Compound  Space group  System  measured  Method  Remark  Result
CaAuBi  F-43m  (110) surface  -  DFT-r2SCAN  -  surface energy 0.7 J/m2
CoNb4Si  No. 124  (101) facet, ISPIN = 1  -  DFT-r2SCAN  -  work function 4.1 eV
GdKS2  No. 166  -  -  DFT-r2SCAN  the magnetic order is undecided  magnetic moment 0.0 μB/atom
K2S2O7  No. 15  (310) facet  -  DFT-r2SCAN  perhaps lowered by a distortion  surface energy 0.2 J/m2
Ir2Y2Si  No. 71  -  -  DFT-r2SCAN  -  bulk modulus 130 GPa
AgZn2AlS4  I-42m  -  -  GW (G₀W₀@HSE06)  -  calculated band gap 3.7 eV
rock-salt AgF  No. 225  -  volume 14.89 Å³/atom (diffraction)  DFT-HSE06  -  volume 16 Å³/atom
Au3Ag2  No. 83  -  -  DFT-r2SCAN  -  bulk modulus 133 GPa